mohite (SnCu₂S₃), under 9 GPa pressure by HSE06 -> average volume per atom 18.3 Å^3/atom; vs observed: SnCu2S3 (Cc) at ambient pressure: volume = 20.06 Å³/atom (293 K, diffraction)